Calculated properties

LaPuS₃ (Pnma) by r2SCAN shifted to the HSE06 gap -> static refractive index n(0) 2.74, ε∞ 7.51, optical constant n at 589 nm 2.74, optical birefringence (λ → ∞) 0.121, Δn at 589 nm 0.186, lowest photon energy with direct absorption coefficient α_dir ≥ 1 μm⁻¹ 1.32 eV
ZnIn2S4 (P63mc) by r2SCAN+rVV10 shifted to the HSE06 gap -> static refractive index n(0) 2.57, ε∞ 6.60, optical constant n at 589 nm 2.78, optical birefringence (λ → ∞) 0.168, Δn at 589 nm 0.372, lowest photon energy with direct absorption coefficient α_dir ≥ 1 μm⁻¹ 1.70 eV; vs lab value: ZnIn2S4 (R3m): refractive index = 2.5 (single crystal, at 480 nm, interference fringes at 10 micrometre wavelength); ZnIn2S4 (phase not stated): electronic permittivity = 6 (in the basal plane, 300 K, uniaxial (non-spinel) modification, infrared)
AlAsS₄ (I222) by r2SCAN+rVV10 shifted to the HSE06 gap -> static refractive index n(0) 2.15, ε∞ 4.64, optical constant n at 589 nm 2.24, optical birefringence (λ → ∞) 0.211, Δn at 589 nm 0.225, Abbe no. 18
Sr₃BiP (Pnma) by r2SCAN+rVV10 shifted to the HSE06 gap -> static refractive index n(0) 2.87, ε∞ 8.24, optical constant n at 589 nm 3.74, optical birefringence (λ → ∞) 0.079, Δn at 589 nm 0.169, lowest photon energy with direct absorption coefficient α_dir ≥ 1 μm⁻¹ 1.33 eV
KPuI₆ (R3̄) by r2SCAN+rVV10 shifted to the HSE06 gap -> static refractive index n(0) 2.88, ε∞ 8.28, optical constant n at 589 nm 1.78, optical birefringence (λ → ∞) 0.085, Δn at 589 nm 0.287, lowest photon energy with direct absorption coefficient α_dir ≥ 1 μm⁻¹ 0.62 eV
Cs2CdNiF6 (Fm-3m) by r2SCAN+U shifted to the HSE06 gap -> static refractive index n(0) 1.60, ε∞ 2.56, optical constant n at 589 nm 1.61, Abbe no. 69, lowest photon energy with direct absorption coefficient α_dir ≥ 1 μm⁻¹ 6.17 eV, calculated absorption onset relative to the band gap 0.54 eV
platinum(IV) oxide (R3̄m) by r2SCAN+rVV10 shifted to the HSE06 gap -> static refractive index n(0) 2.44, ε∞ 5.94, optical constant n at 589 nm 2.56, optical birefringence (λ → ∞) 0.599, Δn at 589 nm 0.680, Abbe no. 16
SrCd₂ZnF₈ (P1̄) by r2SCAN shifted to the HSE06 gap -> static refractive index n(0) 1.54, ε∞ 2.38, optical constant n at 589 nm 1.55, optical birefringence (λ → ∞) 0.007, Δn at 589 nm 0.007, Abbe no. 75